Computed values

ErZnAsO in P4/nmm by GW (G₀W₀@r2SCAN) (remark: 4f levels left out) => computed band gap 2.06 eV
S2O2Cl5 in R3 by r2SCAN+D4 => computed band gap 2.67 eV
ScNiAl2 in Cmcm by r²SCAN => computed band gap 0.00 eV
AgSbBr4 in P2/m by HSE06 => computed band gap 1.90 eV
Mn6Fe3Se10 in C222 by r²SCAN => computed band gap 0.00 eV
Li3Nd2ErSe2S4 in P-3m1 by HSE06 (remark: 4f levels left out) => computed band gap 2.29 eV
AgCoS2 in R3m by HSE06 => computed band gap 1.39 eV
BeSbF5 in Pnma by r2SCAN+rVV10 => computed band gap 5.55 eV
Cs3PtH in Pm-3m by HSE06 => computed band gap 1.88 eV
brownmillerite-type Sr2MnAlO5 by HSE06 => computed band gap 2.95 eV
Ti4Sb2N in I4/mmm by r²SCAN => computed band gap 0.00 eV
SnO2 in Imm2 by HSE06 => computed band gap 1.49 eV [measured: SnO2 (P42/mnm): band gap = 3.6 eV (300 K, optical)]